crystal, symmetry, measured, functional, result
C2N2O2Sr, R3c, -, r²SCAN, ε_inf 3.01; ionic part of the relative permittivity 5.87; refractive index (RI) 1.73; double refraction 0.297; reflectivity below the band gap 0.072; αe 8.21 Å³ per formula unit
MgO6SeZn2, C2/c, -, r²SCAN, ε_inf 3.90; ionic part of the relative permittivity 7.69; refractive index (RI) 1.97; double refraction 0.014; reflectivity below the band gap 0.107; αe 12.4 Å³ per formula unit
B2Ca2MgO6, C2/m, -, r²SCAN, ε_inf 3.04; ionic part of the relative permittivity 10.1; refractive index (RI) 1.74; double refraction 0.085; reflectivity below the band gap 0.074; αe 11.0 Å³ per formula unit
Ba2Se4Ti, P21/m, -, r2SCAN and r2SCAN+rVV10, ε_inf 5.59; ionic part of the relative permittivity 6.79; refractive index (RI) 2.37; double refraction 0.096; reflectivity below the band gap 0.165; αe 31.3 Å³ per formula unit
MnO3Si, C2/c, "MnO3Si (rhodonite, P-1): refractive index 1.72 (single crystal, at 589 nm, mean of the principal indices), size of the birefringence 0.014 (at 589 nm)", HSE, ε_inf 3.00; refractive index (RI) 1.73; double refraction 0.032; reflectivity below the band gap 0.072; αe 5.55 Å³ per formula unit
BaCr3La3O12Ti, Pmmm, -, HSE, ε_inf 5.19; refractive index (RI) 2.28; double refraction 0.020; reflectivity below the band gap 0.152; αe 33.2 Å³ per formula unit
hexagonal La2O2S, P-3m1, "electronic permittivity 4.67, refractive index 2.21", r²SCAN, ε_inf 4.87; ionic part of the relative permittivity 11.2; refractive index (RI) 2.21; double refraction 0.016; reflectivity below the band gap 0.141; αe 13.4 Å³ per formula unit
AgAlMg2Te4, I-42m, -, r2SCAN and r2SCAN+rVV10, ε_inf 6.07; ionic part of the relative permittivity 2.02; refractive index (RI) 2.46; double refraction 0.050; reflectivity below the band gap 0.178; αe 38.1 Å³ per formula unit
AsGeInS, P3m1, -, r2SCAN and r2SCAN+rVV10, ε_inf 9.13; ionic part of the relative permittivity 1.70; refractive index (RI) 3.02; double refraction 0.338; reflectivity below the band gap 0.253; αe 17.6 Å³ per formula unit
M-NbO4Y, -, -, r²SCAN, ε_inf 4.47; ionic part of the relative permittivity 15.1; refractive index (RI) 2.11; double refraction 0.113; reflectivity below the band gap 0.128; αe 9.45 Å³ per formula unit
NNbO3Sr2, Cmcm, -, HSE, ε_inf 5.16; refractive index (RI) 2.27; double refraction 0.500; reflectivity below the band gap 0.151; αe 14.4 Å³ per formula unit
InLaO6Te, P-31c, -, r²SCAN, ε_inf 3.68; ionic part of the relative permittivity 10.4; refractive index (RI) 1.92; double refraction 0.075; reflectivity below the band gap 0.099; αe 14.6 Å³ per formula unit
CdCsTbTe3, Cmcm, -, r2SCAN and r2SCAN+rVV10, ε_inf 6.11; ionic part of the relative permittivity 5.73; refractive index (RI) 2.47; double refraction 0.413; reflectivity below the band gap 0.180; αe 33.4 Å³ per formula unit
AlBaGaTe4, P4/nbm, -, r2SCAN and r2SCAN+rVV10, ε_inf 6.85; ionic part of the relative permittivity 3.31; refractive index (RI) 2.62; double refraction 0.296; reflectivity below the band gap 0.200; αe 38.4 Å³ per formula unit
AgAlSnTe4, I-4, -, r2SCAN and r2SCAN+rVV10, ε_inf 9.63; ionic part of the relative permittivity 2.31; refractive index (RI) 3.10; double refraction 0.036; reflectivity below the band gap 0.263; αe 40.9 Å³ per formula unit
F5O2Sn, C2, -, r2SCAN+rVV10 and HSE06, ε_inf 2.57; ionic part of the relative permittivity 7.92; refractive index (RI) 1.60; double refraction 0.312; reflectivity below the band gap 0.054; αe 8.87 Å³ per formula unit
In4O12Sn3, P1, -, r²SCAN, ε_inf 4.42; ionic part of the relative permittivity 13.3; refractive index (RI) 2.10; double refraction 0.007; reflectivity below the band gap 0.126; αe 29.4 Å³ per formula unit
LiBeN, P21/c, -, r²SCAN, ε_inf 4.11; ionic part of the relative permittivity 4.74; refractive index (RI) 2.03; double refraction 0.148; reflectivity below the band gap 0.115; αe 3.07 Å³ per formula unit
Y2MgHfO6, P21/c, -, r²SCAN, ε_inf 4.02; ionic part of the relative permittivity 17.6; refractive index (RI) 2.01; double refraction 0.056; reflectivity below the band gap 0.112; αe 14.5 Å³ per formula unit
CaO3P, P21/c, -, r²SCAN, ε_inf 2.56; ionic part of the relative permittivity 3.28; refractive index (RI) 1.60; double refraction 0.091; reflectivity below the band gap 0.053; αe 6.27 Å³ per formula unit
F5KNaNbO, Pna21, -, HSE, ε_inf 2.07; refractive index (RI) 1.44; double refraction 0.040; reflectivity below the band gap 0.032; αe 8.88 Å³ per formula unit
Bi2S2Te, R3m, -, r2SCAN and r2SCAN+rVV10, ε_inf 15.0; ionic part of the relative permittivity 47.3; refractive index (RI) 3.87; double refraction 0.939; reflectivity below the band gap 0.347; αe 28.3 Å³ per formula unit
CdSc2Se4, Fd-3m, -, r2SCAN and r2SCAN+rVV10, ε_inf 7.61; ionic part of the relative permittivity 7.90; refractive index (RI) 2.76; double refraction 0.000; reflectivity below the band gap 0.219; αe 29.1 Å³ per formula unit
In2TiO5, Cmcm, -, HSE, ε_inf 4.10; refractive index (RI) 2.02; double refraction 0.053; reflectivity below the band gap 0.115; αe 12.9 Å³ per formula unit